First-principles data

Formula, Symmetry, System, Method, Remark, Result, measured
TaInO2, R-3m, -, r2SCAN, without LO-TO splitting, maximum zone-center phonon frequency (no LO-TO splitting) 470 cm^-1, -
trigonal Ge₃Hg₄SiTe₄, "P3m1, trigonal", -1.5% equibiaxial strain in (0001), PBEsol, -, electronic density of states near the Fermi level (within about 0.4 eV) 0.324 states/eV per atom; ⟨σ∥⟩ (tension positive) -0.801 GPa, -
rhombohedral AsCl₆K₂Tl, "R3, rhombohedral", -, LDA, -, V/N 29.0 Å³/atom, -
monoclinic CrLa₂MoO₈, "C2, monoclinic", under uniaxial strain of +3% in the [001] direction, SevenNet-0 (machine-learned potential), -, energy difference ΔE with respect to the unstrained lattice 2.105 meV/atom; uniaxial tensile stress (negative in compression) 0.512 GPa, -
monoclinic O₄SrW, "P2/c, monoclinic", -, HSE06, -, computed Eg 4.81 eV, -
Ba6Se3TeS2, C2/m, -1% biaxial strain in the (001) plane, PBEsol, -, V/N 34.6 Å³/atom, -
rhombohedral AgF₆Mn, "R3̄, rhombohedral", -, OFR2, -, net spin moment 0.25 μB/atom, -
orthorhombic CoNi₃Rh₂Zn₆, "Immm, orthorhombic", -, LDA, -, electronic density of states near the Fermi level (within about 0.4 eV) 0.601 states/eV per atom, -
BaZn2GeGa, I4mm, -, PBEsol, without LO-TO splitting, maximum zone-center phonon frequency (no LO-TO splitting) 187 cm^-1, -
hexagonal Co₅Cu, "P6̄2m, hexagonal", -, r2SCAN, -, net spin moment 1.47 μB/atom, -
tetragonal Au₂ZnZr, "P4/mmm, tetragonal", -, PBEsol, -, ΔEf -0.45 eV per atom, -
KMgCuSe2, P2/c, at 6 GPa, PBEsol, without LO-TO splitting, maximum zone-center phonon frequency (no LO-TO splitting) 399 cm^-1, -
orthorhombic Rb₃S₂Se₂Ta, "Fmm2, orthorhombic", -, r2SCAN, -, minimum optical phonon frequency ω_min at the Γ point (imaginary modes negative) 41.85 cm^-1; average electronic part of the relative permittivity 3.517; long-wavelength index of refraction (isotropic average) 1.875, -
monoclinic GaN₃Sc₂, "C2/m, monoclinic", -, r2SCAN, -, ΔEf -1.48 eV per atom, -
Co4NiPtGa6, I4/mmm, -, AM05, doubtful: it includes the strain energy of another functional's geometry, ΔEf -0.37 eV per atom, -
Ruddlesden-Popper Cd₂Cl₇Rb₃, -, -, HISS+SOC, -, minimum optical phonon frequency ω_min at the Γ point (imaginary modes negative) 27.57 cm^-1, -
tetragonal CuGe₂SiSr, "I4mm, tetragonal", -, r2SCAN, -, "electronic density of states near the Fermi level (within about 0.2 eV) 0.185 states/eV per atom; orientationally averaged unscreened plasma frequency 5.316 eV; bare in-plane plasma frequency ωp,ab 6.322 eV; unscreened plasma frequency along c 2.201 eV; bulk resistivity × MFP, directional mean 20.71 10⁻¹⁶ Ω m²; (ρλ)_ab 15.14 10⁻¹⁶ Ω m²", -
rhombohedral F₆FeGe, "R3̄, rhombohedral", -, PBEsol, -, transverse wave speed cT in a polycrystalline solid 2.542 km/s; Debye temperature ΘD from the average sound velocity 358.8 K, -
tetragonal ordered Sc₀.₈₇₅Al₀.₁₂₅N, "I4/mmm, tetragonal", -, SevenNet-l3i5+D3(BJ) (machine-learned potential), -, elastic constant C44 151.6 GPa; Voigt-Reuss-Hill Poisson ratio ν_VRH 0.222; polycrystalline P-wave velocity 9.744 km/s; transverse wave speed cT in a polycrystalline solid 5.824 km/s; Debye temperature ΘD from the average sound velocity 865.1 K, -
cubic Ca₃Zn, "Pm3̄m, cubic", constrained to the Ca₃Mg lattice, r2SCAN, doubtful, minimum optical phonon frequency ω_min at the Γ point (imaginary modes negative) 15.92 cm^-1, -
rhombohedral In₂O₃, "R3m, rhombohedral", -, SCAN+rVV10, -, V/N 13.3 Å³/atom, In2O3 (R-3c): volume 12.61 Å³/atom (diffraction)
orthorhombic Al₂AsIn₂Sb₃, "Pmm2, orthorhombic", -, evGW0@r2SCAN, -, computed min. direct gap 1.124 eV, -
tetragonal GeLi₂S₄Zn, "I4̄2m, tetragonal", -, PBEsol, -, compression modulus 49 GPa, -
CdI2-type Te₂Zr, -, under uniaxial strain of +3% in the [112̄0] direction, HSE06+D3(BJ), -, minimum optical phonon frequency ω_min at the Γ point (imaginary modes negative) 108.6 cm^-1, -
rhombohedral N₆Ti₄VZr, "R3, rhombohedral", -, HSE06, -, V/N 9.6 Å³/atom, -
orthorhombic AgLaY, "Cmcm, orthorhombic", -, HSE03+SOC, -, electronic density of states near the Fermi level (within about 0.2 eV) 0.930 states/eV per atom, -
LaYCN2O2, P3m1, at 10 GPa, PBEsol, without LO-TO splitting, maximum zone-center phonon frequency (no LO-TO splitting) 2155 cm^-1, -
tetragonal O₄Pb₂V, "I4/mmm, tetragonal", constrained to the Ba₂VO₄ lattice, PBEsol, without LO-TO splitting, maximum zone-center phonon frequency (no LO-TO splitting) 444 cm^-1, -
MgIn3Ga2O8, Imm2, -, BLYP, -, electronic density of states near the Fermi level (within about 0.4 eV) 0.096 states/eV per atom, -
tetragonal As₂In₇P₂Sb₃, "I4̄m2, tetragonal", -, PBEsol, -, elastic constant C44 31.03 GPa; Voigt-Reuss-Hill Poisson ratio ν_VRH 0.299; Vickers hardness predicted by an empirical model 3.633 GPa; polycrystalline P-wave velocity 3.917 km/s; transverse wave speed cT in a polycrystalline solid 2.098 km/s; Debye temperature ΘD from the average sound velocity 224.6 K, -
tetragonal AgCl₄Cs₂F₂Tl, "I4/mmm, tetragonal", -, r2SCAN+SOC, -, ΔEf -1.73 eV per atom, -
tetragonal Al₂InRh₃, "P4/mmm, tetragonal", -, r2SCAN, -, D_calc 9.234 g/cm3; average distance from each atom to its closest neighbor 2.606 Å; a 2.980 Å; c-axis length 9.671 Å; mean distance d_avg of the 14 nearest atoms from the Al site 2.777 Å, -